Simulation summary

When wolframite-type nickel(II) tungstate is calculated with vdW-DF2, the maximum local spin moment is 1.572 μ_B and the median ħω of optical transitions is 4.229 eV. Experiment gives it an ordered moment of 2.25 μB (for Ni, by neutron diffraction, on a single crystal).
When BaTi₂AlO₆ in #8 is calculated with HSE06, the maximum local spin moment is 0.880 μ_B.
When CoPd6Al in P4/mmm is calculated with r²SCAN (remark: not the ground state), the maximum local spin moment is 2.357 μ_B.
We ran HISS on VWS₃Se in #156 (P = 4 GPa) and found that its maximum local spin moment is 1.172 μ_B.
When BeMn₃Te₄ in #115 (lattice fixed to that of BeZn₃Te₄) is calculated with HSE06, the maximum local spin moment is 4.507 μ_B.
When AlMnSb₂O₈ in #65 (lattice fixed to that of CrMnSb₂O₈) is calculated with HSE06, the maximum local spin moment is 3.814 μ_B.
We ran r2SCANh on EuAgTeF in #129 and found that its maximum local spin moment is 6.617 μ_B.
When GdBi2O4Cl in P4/mmm (-3% biaxial strain in the (001) plane, other dimensions held) is calculated with GGA-PBEsol, the maximum local spin moment is 6.802 μ_B, the strain energy per atom is 26.41 meV/atom and the average in-plane stress (tensile positive) is -9.080 GPa.
When FeGeAl in #107 is calculated with HSE03, the maximum local spin moment is 1.511 μ_B.
We ran rev-vdW-DF2+U on YIG in #230 and found that its maximum local spin moment is 4.334 μ_B. In the lab, it shows an ordered moment of 3.75 μB (garnet, for Fe, octahedral (a) site, polarized neutron diffraction).
When CdCoF₅ in #71 (shear strain of +3.6% between the [010] and [001] directions) is calculated with HSE06, the maximum local spin moment is 3.338 μ_B, the strain energy per atom is 0.386 meV/atom and the shear component of the stress tensor is 0.336 GPa.
We ran sX-LDA on Ag₃NpO₄ in #69 and found that its maximum local spin moment is 2.779 μ_B.
When CrGa in #227 (lattice fixed to that of CrAl) is calculated with r2SCAN+rVV10, the maximum local spin moment is 3.072 μ_B.
When Y₂NiO₄ in #139 is calculated with GAM, the maximum local spin moment is 1.254 μ_B.
We ran r²SCAN on SrRuTeO6 in P312 (-2.25% biaxial strain in the (0001) plane) and found that its maximum local spin moment is 1.281 μ_B, its strain energy per atom is 13.40 meV/atom and its average in-plane stress (tensile positive) is -6.789 GPa.
When La₂NiGaO₆ in #12 (alternating spin-up and spin-down (010) planes) is calculated with GGA-PBEsol, the maximum local spin moment is 0.648 μ_B and the E − E(FM start) is 12.95 meV per Ni atom.